compound & symmetry & system & functional & remark & result & lab value \\
\hline
ordered InAl0.5Ga0.5O3 & Cm, monoclinic & -0.8% biaxial strain in the (001) plane & DFT-PBEsol & - & strain-induced change in total energy 0.939 meV atom⁻¹; average of the two in-plane principal stresses (tension taken as positive) -1.296 GPa & - \\
Bi2Se3 & Pnma & at 1.5 GPa & DFT-HSE06 & - & calculated lowest direct bandgap 1.352 eV & Bi2Se3 (trigonal layered, R-3m) at ambient pressure: band gap = 0.2 eV (optical measurement) \\
AlB3N2P2 & P-6m2, hexagonal & - & DFT (LDA) & - & electron effective mass 0.35 m₀ & - \\
ordered Ge0.25Si0.75 & R3m, rhombohedral & +0.75% biaxial strain in the (0001) plane & HSE06@PBE & - & calculated E_gap 1.03 eV & - \\
fluorite-type CoSi2 & - & +2% biaxial strain in the (001) plane & GFN1-xTB (tight binding) & - & strain-induced change in total energy 5.589 meV atom⁻¹; average of the two in-plane principal stresses (tension taken as positive) 3.261 GPa & - \\
bismuth ruthenium titanium oxide (BiRuTi2O6) & R3, rhombohedral & - & SevenNet-l3i5 (machine-learned potential) & - & isotropic shear modulus μ (Hill approximation) 36.51 GPa; E_VRH 101.3 GPa; C11 209.7 GPa; C12 145.6 GPa; C13 123.5 GPa; C33 170.3 GPa & - \\
ordered PtGe0.5Si0.5 & Pmc2_1, orthorhombic & +3% biaxial strain in the (001) plane & SCAN & - & average DOS within approximately ±0.2 eV of the Fermi level 0.277 states/eV per atom & - \\
lead sulfide (PbS) & Fm-3m, cubic & on the lattice of PbSe & DFT-PBE & - & nearest-neighbor distance averaged over all atoms 3.109 Å; mean S-site bond distance (CN = 6) 3.109 Å & - \\
ordered Hf0.5Ti0.5N & P-6m2, hexagonal & -3% biaxial strain in the (10-10) plane, other dimensions held & CHGNet 0.3.0 (machine-learned potential) & - & strain-induced change in total energy 37.71 meV atom⁻¹; average of the two in-plane principal stresses (tension taken as positive) -19.41 GPa & - \\
rock salt BaSe & Fm-3m, cubic & at 1.5 GPa & HSE06@PBE & - & calculated E_gap 2.63 eV & BaSe (Fm-3m) at ambient pressure: band gap = 3.7 eV \\
lanthanum cadmium molybdenum oxide (La2CdMoO6) & R-3, rhombohedral & -3% biaxial strain in the (0001) plane, other dimensions held & DFT-PBEsol & doubtful & strain-induced change in total energy 32.29 meV atom⁻¹ & - \\
ScLa2InO6 & R3 & - & MACE-MPA-0 (machine-learned potential) & - & isotropic shear modulus μ (Hill approximation) 54.29 GPa; E_VRH 137.6 GPa; C11 239.7 GPa; C12 117.5 GPa; C13 56.68 GPa; C33 89.25 GPa & - \\
hexagonal close-packed W & - & - & DFT-r2SCAN & - & calculated E_gap 0.00 eV & W (phase not stated): band gap = 0 eV (a metal, no gap) \\
Ta2PbSiGe4 & P-42m, tetragonal & - & DFT-PBE & - & calculated E_gap 0.00 eV & - \\
sodium lanthanum vanadium oxide (NaLa4VO8) & Cmmm, orthorhombic & - & PBE+U & - & maximum local spin moment 1.800 μ_B & - \\
PtCu2Al3 intermetallic & P4/mmm, tetragonal & - & DFT-PBEsol & - & ΔHf -0.46 eV/atom & - \\
Fe3Co2 intermetallic & Fmmm, orthorhombic & +2.25% biaxial strain in the (001) plane & DFT-PBEsol & - & mean atomic volume 11.2 Å^3/atom & - \\
Mg6S3Se2Te & P3m1, trigonal & - & PET-MAD-S 1.6 (machine-learned potential) & - & ΔHf -1.48 eV/atom & - \\
Ta2Ti2CN3 & Cm & - & DFT (LDA) & - & calculated E_gap 0.00 eV & - \\
GdPtGa intermetallic & Pnma, orthorhombic & - & PBE+U & - & mean atomic volume 20.3 Å^3/atom & - \\
BiNb2SbS4 & P-3m1, trigonal & -0.5% biaxial strain in the (0001) plane & DFT-PBE & - & mean atomic volume 21.4 Å^3/atom & - \\
calcium zinc sulfide (Ca3ZnS4) & Pm-3m, cubic & - & SevenNet-0 (machine-learned potential) & - & lowest q = 0 optical phonon frequency ν_opt (minus sign if imaginary) -147.1 cm-1 & - \\
Na2CoS2O6 & C2/m & - & PBE+U & - & lattice parameter a 9.144 Å; b lattice parameter 5.256 Å; cell length c 6.421 Å; conventional unit-cell parameter β 117.7 degrees & - \\
tungsten molybdenum oxide (W2MoO9) & Cmmm, orthorhombic & +1.2% biaxial strain in the (001) plane & PET-OMat-S (machine-learned potential) & - & mean atomic volume 15.9 Å^3/atom & - \\
potassium mercury fluoride (K2HgF4) & I4/mmm, tetragonal & - & DFT (LDA) & without LO-TO splitting & highest Γ-point phonon frequency 432 cm-1 & - \\
zinc blende ZnTe & - & -0.75% biaxial strain in the (001) plane & DFT-PBE & - & strain-induced change in total energy 0.648 meV atom⁻¹; average of the two in-plane principal stresses (tension taken as positive) -0.462 GPa & - \\
AuLi intermetallic & P6_3/mmc, hexagonal & - & DFT-PBEsol & doubtful & mean atomic volume 18.0 Å^3/atom & - \\
As & - & 2D form, +3% uniaxial strain in its plane, at right angles to a shortest lattice vector, other dimensions held & SevenNet-l3i5 (machine-learned potential) & - & strain-induced change in total energy 2.833 meV atom⁻¹; uniaxial membrane stress (negative in compression) 0.656 N/m & - \\
ordered Ta0.5Nb0.5WMo & Amm2, orthorhombic & +2% uniaxial strain along [010], other dimensions held & DFT-PBEsol & - & calculated E_gap 0.00 eV & - \\
molybdenum silicide (Mo3Si) & Fm-3m, cubic & - & DFT-PBE & - & mean atomic volume 14.9 Å^3/atom & Mo3Si (Pm-3n): volume = 14.61 Å³/atom (diffraction) \\
β-CsCl & - & - & DFT-PBEsol & without LO-TO splitting & highest Γ-point phonon frequency 98 cm-1 & CsCl (Pm-3m): highest zone-centre phonon = 101 cm⁻¹ (film, far-infrared transmission) \\
GeBi3InTe7 & P3m1 & - & rev-vdW-DF2 & - & ΔHf -0.20 eV/atom & - \\